Simulation summary

rVV10 run on trigonal LiI [P-3m1] (remark: without LO-TO splitting) finished: top zone-centre optical mode = 290 cm^-1 [experimental value: LiI (Fm-3m): highest zone-centre phonon = 144 cm⁻¹ (film, far-infrared transmission)]
HSE06 run on orthorhombic Al4AsBi3 [Pmm2], on the lattice of Al4AsSb3 finished: theoretical lowest direct bandgap = 0.766 eV
PBEsol run on YSc2GaC [P4/mmm] finished: single-crystal elastic constant C33 = 226.8 GPa, single-crystal elastic constant C44 = 67.17 GPa, polycrystalline Poisson's ratio ν (Hill average) = 0.182, aggregate compressional wave velocity V_P = 6.713 km s⁻¹, transverse wave speed c_T in a polycrystalline solid = 4.185 km s⁻¹, Debye characteristic temperature from elastic data = 514.3 K
LDA run on Tl2SeBr6 [I4/m] finished: effective mass of electrons = 0.48 m_e